SrZnMnP2O8 (P-1, No. 2) / r²SCAN+U / high-frequency edge of the phonon DOS: 1176 cm⁻¹ / maximum ω_LO(Γ): 1175 cm⁻¹ / mean vibrational frequency: 444 cm⁻¹ / equivalent Debye temperature for the first phonon frequency moment: 852 K / widest gap in the phonon density of states: 277 cm⁻¹ / vibrational zero-point energy: 82.6 meV/atom
CrInCl6 (C2, No. 5) / r²SCAN+U+rVV10 / high-frequency edge of the phonon DOS: 367 cm⁻¹ / maximum ω_LO(Γ): 360 cm⁻¹ / mean vibrational frequency: 193 cm⁻¹ / equivalent Debye temperature for the first phonon frequency moment: 370 K / widest gap in the phonon density of states: 26 cm⁻¹ / vibrational zero-point energy: 35.8 meV/atom
ZrAgRbSeS2 (P21/m, No. 11) / r²SCAN+rVV10 / high-frequency edge of the phonon DOS: 334 cm⁻¹ / maximum ω_LO(Γ): 334 cm⁻¹ / mean vibrational frequency: 157 cm⁻¹ / equivalent Debye temperature for the first phonon frequency moment: 301 K / widest gap in the phonon density of states: 0 cm⁻¹ / vibrational zero-point energy: 29.1 meV/atom
In2HgTe2 (P21/m, No. 11) / r²SCAN+rVV10 / high-frequency edge of the phonon DOS: 136 cm⁻¹
Mg2Si (Pnma) / r²SCAN / high-frequency edge of the phonon DOS: 353 cm⁻¹ / mean vibrational frequency: 211 cm⁻¹ / equivalent Debye temperature for the first phonon frequency moment: 404 K / widest gap in the phonon density of states: 0 cm⁻¹ / vibrational zero-point energy: 39.2 meV/atom / mass-specific isochoric heat capacity at 298 K: 0.888 J g⁻¹ K⁻¹; vs experiment: Mg2Si (Fm-3m): Debye temperature = 398 K
CuGe2P3 (Imm2, No. 44) / r²SCAN (remark: may be too low, without LO-TO splitting) / high-frequency edge of the phonon DOS: 404 cm⁻¹
zinc molybdate (ZnMoO4) (P21/c, No. 14) / r²SCAN / high-frequency edge of the phonon DOS: 971 cm⁻¹ / maximum ω_LO(Γ): 971 cm⁻¹ / mean vibrational frequency: 370 cm⁻¹ / equivalent Debye temperature for the first phonon frequency moment: 710 K / widest gap in the phonon density of states: 242 cm⁻¹ / vibrational zero-point energy: 68.9 meV/atom
lanthanum oxyhydride (LaHO) (P4/nmm, No. 129) / r²SCAN / high-frequency edge of the phonon DOS: 1076 cm⁻¹ / maximum ω_LO(Γ): 1071 cm⁻¹ / mean vibrational frequency: 445 cm⁻¹ / equivalent Debye temperature for the first phonon frequency moment: 853 K / widest gap in the phonon density of states: 223 cm⁻¹ / vibrational zero-point energy: 82.7 meV/atom
LiSb2F7 (Pnma, No. 62) / r²SCAN+rVV10 / high-frequency edge of the phonon DOS: 644 cm⁻¹ / maximum ω_LO(Γ): 644 cm⁻¹ / mean vibrational frequency: 262 cm⁻¹ / equivalent Debye temperature for the first phonon frequency moment: 502 K / widest gap in the phonon density of states: 24 cm⁻¹ / vibrational zero-point energy: 48.7 meV/atom
MnCoRhGa (F-43m) / r²SCAN / high-frequency edge of the phonon DOS: 275 cm⁻¹ / mean vibrational frequency: 188 cm⁻¹ / equivalent Debye temperature for the first phonon frequency moment: 360 K / widest gap in the phonon density of states: 8 cm⁻¹ / vibrational zero-point energy: 34.9 meV/atom / mass-specific isochoric heat capacity at 298 K: 0.324 J g⁻¹ K⁻¹
iseite (Mo3Mn2O8) / r²SCAN+U / high-frequency edge of the phonon DOS: 826 cm⁻¹ / mean vibrational frequency: 380 cm⁻¹ / equivalent Debye temperature for the first phonon frequency moment: 729 K / widest gap in the phonon density of states: 79 cm⁻¹ / vibrational zero-point energy: 70.7 meV/atom / mass-specific isochoric heat capacity at 298 K: 0.460 J g⁻¹ K⁻¹
Na2Ba2B10O17(OH)2 (C2) / r²SCAN / high-frequency edge of the phonon DOS: 3340 cm⁻¹ / maximum ω_LO(Γ): 3340 cm⁻¹ / mean vibrational frequency: 668 cm⁻¹ / equivalent Debye temperature for the first phonon frequency moment: 1282 K / widest gap in the phonon density of states: 1839 cm⁻¹ / vibrational zero-point energy: 124.3 meV/atom
AsTe (P-3m1) / r²SCAN+rVV10 (remark: has imaginary modes; may be too low, without LO-TO splitting) / high-frequency edge of the phonon DOS: 230 cm⁻¹
BiCo2BP2O10 (P21/m) / r²SCAN+U / high-frequency edge of the phonon DOS: 1170 cm⁻¹ / maximum ω_LO(Γ): 1170 cm⁻¹ / mean vibrational frequency: 491 cm⁻¹ / equivalent Debye temperature for the first phonon frequency moment: 942 K / widest gap in the phonon density of states: 85 cm⁻¹ / vibrational zero-point energy: 91.3 meV/atom
Cu2SrO4 (I41/a, No. 88) / r²SCAN / high-frequency edge of the phonon DOS: 682 cm⁻¹ / maximum ω_LO(Γ): 682 cm⁻¹ / mean vibrational frequency: 357 cm⁻¹ / equivalent Debye temperature for the first phonon frequency moment: 684 K / widest gap in the phonon density of states: 57 cm⁻¹ / vibrational zero-point energy: 66.3 meV/atom
Sc5Te3 (P63/mcm) / r²SCAN / high-frequency edge of the phonon DOS: 287 cm⁻¹ / mean vibrational frequency: 156 cm⁻¹ / equivalent Debye temperature for the first phonon frequency moment: 299 K / widest gap in the phonon density of states: 0 cm⁻¹ / vibrational zero-point energy: 29.0 meV/atom / mass-specific isochoric heat capacity at 298 K: 0.312 J g⁻¹ K⁻¹
cupric oxide (CuO) (I4/m, No. 87) / r²SCAN / high-frequency edge of the phonon DOS: 592 cm⁻¹ / maximum ω_LO(Γ): 585 cm⁻¹ / mean vibrational frequency: 318 cm⁻¹ / equivalent Debye temperature for the first phonon frequency moment: 611 K / widest gap in the phonon density of states: 54 cm⁻¹ / vibrational zero-point energy: 59.2 meV/atom; vs experiment: CuO (C2/c): Debye temperature = 390 K (calorimetric, low-temperature heat capacity)
BaAg2GeSe2S2 (C2) / r²SCAN+rVV10 / high-frequency edge of the phonon DOS: 399 cm⁻¹ / maximum ω_LO(Γ): 399 cm⁻¹ / mean vibrational frequency: 146 cm⁻¹ / equivalent Debye temperature for the first phonon frequency moment: 281 K / widest gap in the phonon density of states: 77 cm⁻¹ / vibrational zero-point energy: 27.2 meV/atom
AlPtPr (Pnma, No. 62) / r²SCAN / high-frequency edge of the phonon DOS: 273 cm⁻¹ / mean vibrational frequency: 143 cm⁻¹ / equivalent Debye temperature for the first phonon frequency moment: 275 K / widest gap in the phonon density of states: 88 cm⁻¹ / vibrational zero-point energy: 26.7 meV/atom / mass-specific isochoric heat capacity at 298 K: 0.196 J g⁻¹ K⁻¹
Mn6OF11 (C2, No. 5) / r²SCAN+U (remark: may be too low, without LO-TO splitting) / high-frequency edge of the phonon DOS: 542 cm⁻¹
WCl6 (P-3m1) / r²SCAN+rVV10 / high-frequency edge of the phonon DOS: 410 cm⁻¹ / mean vibrational frequency: 188 cm⁻¹ / equivalent Debye temperature for the first phonon frequency moment: 360 K / widest gap in the phonon density of states: 109 cm⁻¹ / vibrational zero-point energy: 34.9 meV/atom / mass-specific isochoric heat capacity at 298 K: 0.403 J g⁻¹ K⁻¹
Ag6TeS2 (C2/m) / r²SCAN+rVV10 (remark: has imaginary modes; may be too low, without LO-TO splitting) / high-frequency edge of the phonon DOS: 294 cm⁻¹
RuAgF6 (P-31c, No. 163) / r²SCAN / high-frequency edge of the phonon DOS: 678 cm⁻¹ / mean vibrational frequency: 273 cm⁻¹ / equivalent Debye temperature for the first phonon frequency moment: 523 K / widest gap in the phonon density of states: 252 cm⁻¹ / vibrational zero-point energy: 50.7 meV/atom / mass-specific isochoric heat capacity at 298 K: 0.514 J g⁻¹ K⁻¹
Sr2VO7P (Cm, No. 8) / r²SCAN / high-frequency edge of the phonon DOS: 1131 cm⁻¹ / maximum ω_LO(Γ): 1131 cm⁻¹ / mean vibrational frequency: 409 cm⁻¹ / equivalent Debye temperature for the first phonon frequency moment: 784 K / widest gap in the phonon density of states: 207 cm⁻¹ / vibrational zero-point energy: 76.0 meV/atom